Computed values

At the GGA-PBEsol level, 6H-silicon carbide [P63mc] (under biaxial strain of -1% in the (0001) plane) shows a volume per atom of 10.2 Å3/atom. In experiments on unstrained SiC (6-layer polytype, P63mc), the volume is 10.36 Å³/atom (diffraction).

At the DFT-LDA level, Pb4S3Te [Cc] (ordered P1 structure with 42% unlike-atom pairs) shows a volume per atom of 27.1 Å3/atom.

At the GFN1-xTB (tight binding) level, Si2GeSn [R3m] (under biaxial strain of -1.2% in the (0001) plane) shows a volume per atom of 24.2 Å3/atom.

At the GGA-PBE level, Ba2AlNbO6 (barium aluminum niobate) [P4/mmm] shows a volume per atom of 13.2 Å3/atom.

According to GGA-PBEsol, BeSiCO [Pm] has a volume per atom of 9.2 Å3/atom.

According to MACE-MPA-0 (machine-learned potential), TaNbP2 [Imm2] has a volume per atom of 15.5 Å3/atom.

At the r²SCAN level, face-centered cubic elemental silver (under 7.5 GPa pressure) shows a volume per atom of 16.3 Å3/atom. In experiments on Ag (Fm-3m) at ambient pressure, the volume is 17.05 Å³/atom (293 K, diffraction).

According to SevenNet-l3i5 (machine-learned potential), MgMn4O8 [R-3m] has a volume per atom of 11.8 Å3/atom.

At the rigid-ion Morse (force field) level, Zn5Mg3O8 [Pm] (ordered Pm structure with 54% unlike-atom pairs) shows a volume per atom of 11.8 Å3/atom.

At the GGA-PBEsol level, rocksalt strontium sulphide [Fm-3m] (+2% uniaxial deformation along [001]) shows a volume per atom of 27.0 Å3/atom. As measured, unstrained SrS (Fm-3m) has a volume of 27.14 Å³/atom (diffraction).

According to SevenNet-0 (machine-learned potential), TiSiO4 (titanium orthosilicate) [F-43m] has a volume per atom of 20.9 Å3/atom.

At the GGA-PBE level, Ga3AlN4 [P3m1] shows a volume per atom of 11.5 Å3/atom.

At the GGA-PBE level, Mn2Mg2N [P4/mmm] shows a volume per atom of 14.2 Å3/atom.

According to PBE+D3, K2SeBr6 [Fm-3m] (at 3 GPa) has a volume per atom of 28.6 Å3/atom. Measurements on K2SeBr6 (Fm-3m) at ambient pressure find a volume of 30.91 Å³/atom (diffraction).

At the GGA-PBEsol level, Al2AsSb [R3m] (under biaxial strain of -0.5% in the (0001) plane) shows a volume per atom of 25.9 Å3/atom.

At the GGA-PBEsol level, Pb2ScPS6 [Fm-3m] shows a volume per atom of 20.5 Å3/atom.

According to r²SCAN, B2 MnNi [Pm-3m] has a volume per atom of 12.5 Å3/atom. In experiments on MnNi (Pm-3m), the volume is 13.23 Å³/atom (diffraction).

At the GGA-PBEsol level, SnSiO4 [C2] shows a volume per atom of 18.1 Å3/atom.

According to RPBE+D3, epsilon-indium monoselenide (under biaxial strain of -1.6% in the (0001) plane) has a volume per atom of 29.7 Å3/atom.

According to SevenNet-0 (machine-learned potential), CrAuO2 [C2/m] (remark: doubtful) has a volume per atom of 12.7 Å3/atom.

At the GGA-PBE level, Zr3HfS8 [P-42m] shows a volume per atom of 20.7 Å3/atom.

At the rigid-ion Morse (force field) level, SrCu2O2 [I41/amd] (+1% biaxial strain in the (001) plane) (remark: doubtful: it relaxed to a cell whose proportions differ from the given one's by over 8%) shows a volume per atom of 13.9 Å3/atom.

According to r²SCAN, Sn3ZrS8 [R-3m] (under biaxial strain of -0.75% in the (0001) plane) has a volume per atom of 23.6 Å3/atom.

According to DFT-LDA, rocksalt magnesia has a volume per atom of 9.2 Å3/atom. In the lab, it shows a volume of 9.35 Å³/atom (300 K, diffraction).

According to GGA-PBEsol, SiGe [R3m] has a volume per atom of 21.3 Å3/atom.

At the PET-MAD-S 1.6 (machine-learned potential) level, Cd7Si [P4/mmm] (+1% uniaxial deformation along [001]) shows a volume per atom of 20.8 Å3/atom.

According to GGA-PBE, BiCu3S3 [R-3] (+1.6% biaxial strain in the (0001) plane) has a volume per atom of 19.5 Å3/atom. As measured, unstrained BiCu3S3 (P212121) has a volume of 19.26 Å³/atom (diffraction).

According to GGA-PBEsol, GaSc2N3 [Immm] has a volume per atom of 10.7 Å3/atom.

At the GGA-PBE level, B2 CdAu shows a volume per atom of 19.5 Å3/atom. Experiment gives CdAu (Pm-3m) a volume of 18.30 Å³/atom (diffraction).

According to GGA-PBE, BiCuK2Br6 [Fm-3m] (under 2 GPa pressure) has a volume per atom of 31.6 Å3/atom.

At the GGA-PBEsol level, AgLiCSe3 [Cc] shows a volume per atom of 20.6 Å3/atom.

According to rev-vdW-DF2, AsAl3B2N6 [P3m1] (under 6 GPa pressure) has a volume per atom of 9.2 Å3/atom.